Calculated properties

FeCo2Ga3 (P4/mmm)
functional: PBEsol
lattice constant a: 2.843 Å
lattice constant c: 8.517 Å
density: 9.233 g/cm³
mean distance to the nearest neighbour: 2.454 Å

MnFeZrGe2 (I-4m2), at 3 GPa
functional: PBEsol
lattice constant a: 3.726 Å
lattice constant c: 10.50 Å
density: 7.911 g/cm³
mean distance to the nearest neighbour: 2.454 Å
shortest distance from Mn to its first shell of neighbours: 2.343 Å
longest distance from Mn to its first shell of neighbours: 2.635 Å

Hf4SnS7Se3 (P3m1)
functional: HSE06+D3
lattice constant a: 3.663 Å
lattice constant c: 30.68 Å
density: 6.027 g/cm³
mean distance to the nearest neighbour: 2.565 Å
shortest distance from Se to its first shell of neighbours: 2.655 Å
longest distance from Se to its first shell of neighbours: 2.655 Å

Sn13C (I-4m2), under 2 GPa
functional: r2SCAN
lattice constant a: 4.429 Å
lattice constant c: 44.21 Å
density: 5.957 g/cm³
mean distance to the nearest neighbour: 2.696 Å
shortest distance from Sn to its first shell of neighbours: 2.421 Å
longest distance from Sn to its first shell of neighbours: 2.792 Å

Mo4ReS9Te (Cm), -1.6% isotropic strain within the (001) plane
functional: rVV10
lattice constant a: 17.88 Å
lattice constant b: 3.225 Å
lattice constant c: 9.991 Å
density: 5.712 g/cm³
mean distance to the nearest neighbour: 2.445 Å
shortest distance from Re to its first shell of neighbours: 2.409 Å

lapieite (CuNiSbS3), +0.5% isotropic strain within the (001) plane
functional: r2SCAN
lattice constant a: 4.924 Å
lattice constant b: 7.474 Å
lattice constant c: 12.28 Å
density: 5.001 g/cm³
mean distance to the nearest neighbour: 2.278 Å
shortest distance from Cu to its first shell of neighbours: 2.268 Å
measured: CuNiSbS3 (P212121): a = 4.9, b = 7.422, c = 12.508 Å (X-ray diffraction, on the paper's own axes); unstrained CuNiSbS3 (lapieite, P212121): density = 4.966 g/cm³ (calculated from X-ray cell)

Hf4CoNi3Ge4 (I-42m), +1% isotropic strain within the (001) plane
functional: r2SCAN
lattice constant a: 5.413 Å
lattice constant c: 12.64 Å
density: 11.12 g/cm³
mean distance to the nearest neighbour: 2.543 Å
shortest distance from Co to its first shell of neighbours: 2.446 Å
longest distance from Co to its first shell of neighbours: 2.776 Å

DyPtSb (I-4m2), under 3 GPa
functional: PBEsol
lattice constant a: 4.578 Å
lattice constant c: 6.498 Å
density: 11.69 g/cm³
mean distance to the nearest neighbour: 2.807 Å
shortest distance from Dy to its first shell of neighbours: 2.807 Å
longest distance from Dy to its first shell of neighbours: 2.807 Å

MnP-type PdSn, -1.6% [010] uniaxial strain
functional: r2SCAN
lattice constant a: 6.204 Å
lattice constant b: 3.852 Å
lattice constant c: 6.526 Å
density: 9.588 g/cm³
mean distance to the nearest neighbour: 2.668 Å
shortest distance from Sn to its first shell of neighbours: 2.668 Å
measured: PdSn (oP8, Pnma): a = 6.13 Å (on the paper's own axes)

ScGa3Al3N7 (Cm), -1.5% uniaxial strain along [010]
functional: r2SCAN
lattice constant a: 10.55 Å
lattice constant b: 3.129 Å
lattice constant c: 9.631 Å
density: 4.548 g/cm³
mean distance to the nearest neighbour: 1.913 Å
shortest distance from Sc to its first shell of neighbours: 2.040 Å

Cu3AgIn5 (I-4m2)
functional: r2SCAN
lattice constant a: 4.417 Å
lattice constant c: 18.64 Å
density: 7.966 g/cm³
mean distance to the nearest neighbour: 2.676 Å
shortest distance from Ag to its first shell of neighbours: 2.689 Å
longest distance from Ag to its first shell of neighbours: 3.123 Å

ScAuIn5 (P4/mmm)
functional: r2SCAN
lattice constant a: 4.752 Å
lattice constant c: 7.259 Å
density: 8.267 g/cm³
mean distance to the nearest neighbour: 2.934 Å

La3Cr2N6 (I4/mmm), spin polarization neglected
functional: r2SCAN
lattice constant a: 3.844 Å
lattice constant c: 19.95 Å
density: 6.814 g/cm³
mean distance to the nearest neighbour: 2.065 Å
measured: La3Cr2N6 (I4/mmm): a = 3.853, c = 20.508 Å

Zr2NbVO8F2 (Cm)
functional: HSE06
lattice constant a: 9.166 Å
lattice constant b: 6.825 Å
lattice constant c: 6.678 Å
density: 4.146 g/cm³
mean distance to the nearest neighbour: 1.842 Å
β of the conventional cell: 109.3 °

Nb2Co7 (C2/m), under 5 GPa
functional: PBEsol
lattice constant a: 4.480 Å
lattice constant b: 7.905 Å
lattice constant c: 6.021 Å
density: 9.711 g/cm³
mean distance to the nearest neighbour: 2.352 Å
shortest distance from Nb to its first shell of neighbours: 2.616 Å
measured: Nb2Co7 (C2/m): a = 4.587, b = 8.151, c = 6.222 Å (synchrotron powder X-ray diffraction, on the paper's own axes)

KAsHf2O6 (Amm2), under 3 GPa
functional: r2SCAN
lattice constant a: 8.092 Å
lattice constant b: 5.662 Å
lattice constant c: 5.889 Å
density: 6.979 g/cm³
mean distance to the nearest neighbour: 2.035 Å
shortest distance from O to its first shell of neighbours: 1.766 Å

NaBaAgHfS4 (P-42c)
functional: HSE06
lattice constant a: 7.068 Å
lattice constant c: 8.317 Å
density: 4.595 g/cm³
mean distance to the nearest neighbour: 2.570 Å

BaWO4 (I41/amd)
functional: HSE06
lattice constant a: 8.043 Å
lattice constant c: 7.190 Å
density: 5.500 g/cm³
mean distance to the nearest neighbour: 1.935 Å
measured: BaWO4 (tetragonal, I41/a): density = 6.4 g/cm³

RuZrNbN2 (R3m), -1% [0001] uniaxial strain
functional: r2SCAN
lattice constant a: 3.142 Å
lattice constant c: 21.76 Å
density: 8.388 g/cm³
mean distance to the nearest neighbour: 2.140 Å
shortest distance from Ru to its first shell of neighbours: 2.021 Å
longest distance from Ru to its first shell of neighbours: 2.021 Å

Fe4Pd4Ni (I4/mmm)
functional: PBEsol
lattice constant a: 8.028 Å
lattice constant c: 3.610 Å
density: 10.10 g/cm³
mean distance to the nearest neighbour: 2.587 Å

NbOF2 (P4/mmm)
functional: r2SCAN
lattice constant a: 4.081 Å
lattice constant c: 3.844 Å
density: 3.810 g/cm³
mean distance to the nearest neighbour: 1.981 Å

Ca3Ga4Si2 (C2/m), +2% uniaxial strain along [100]
functional: r2SCAN
lattice constant a: 11.63 Å
lattice constant b: 4.142 Å
lattice constant c: 8.385 Å
density: 3.777 g/cm³
mean distance to the nearest neighbour: 2.658 Å
shortest distance from Ga to its first shell of neighbours: 2.391 Å

MgZr2Mo (P4/mmm)
functional: r2SCAN
lattice constant a: 3.440 Å
lattice constant c: 6.971 Å
density: 6.093 g/cm³
mean distance to the nearest neighbour: 2.934 Å

Co6BSiGe (P-6), spin polarization neglected
functional: PBEsol
lattice constant a: 6.297 Å
lattice constant c: 2.608 Å
density: 8.624 g/cm³
mean distance to the nearest neighbour: 2.186 Å